DFT results

compound	symmetry	case	functional	remark	result	experimental value
MnBaSb₂	No. 139	[110], [001] shear strain component = +1.8%	DFT-PBE	not the ground state	density of states within about 0.2 eV of the Fermi energy 0.816 states/eV per atom; degree of spin polarisation around E_F -16.87 %; largest atomic spin magnetic moment 3.757 Bohr magnetons; E_strain 0.728 meV/atom; shear stress σ_s 0.418 GPa	MnBaSb2 (I4/mmm): ordered moment 3.95 μB (for Mn, at 4 K, by neutron diffraction, on a single crystal)
TiZrO₄	No. 12	-	DFT-PBEsol	-	minimum first-shell coordination distance d_min of O 1.758 Å; first-shell O bond distance (max.) 2.203 Å	-
Hf3Si3N8	Pm	-	PET-MAD-S 1.6 (machine-learned potential)	-	ΔE_f -1.36 eV atom⁻¹	-
ZnHf₂	No. 139	-	DFT-PBEsol	-	cell volume per atom 19.0 Å3/atom	-
PbCsI₂Br	No. 47	initial structure: P21/m	PET-OMAD-S (machine-learned potential)	-	relative total energy (Pmmm phase taken as zero) 0.00 meV/atom	-
PbK₄P₂	No. 166	-	PET-OMat-S (machine-learned potential)	-	bulk modulus B_0 14 GPa	-
Si₃Ge₅	No. 25	+1.5% (100) biaxial strain	DFT-r2SCAN	-	lattice parameter a 3.924 Å; lattice parameter b 8.010 Å; unit-cell parameter c 5.650 Å; mass density 4.183 g cm⁻³; average nearest-neighbor distance 2.415 Å; minimum first-shell coordination distance d_min of Ge 2.415 Å	-
YGaIn₂N₄	No. 82	-	HSE06@PBE	-	calculated E_g (direct) 2.196 eV	-
ZrHfGe₂O₈	No. 119	-	SevenNet-l3i5 (machine-learned potential)	-	ΔE_f -2.55 eV atom⁻¹	-
Zn₂Au₃	No. 166	-	PET-MAD-S 1.6 (machine-learned potential)	-	bulk modulus B_0 105 GPa	-
molysite (FeCl3)	R-3	-	r2SCAN+rVV10	doubtful	direction-averaged hole mass m_h (harmonic mean) 2.216 m₀	-
RuCo	No. 63	-	DFT-PBEsol	-	ΔE_f 0.13 eV atom⁻¹	-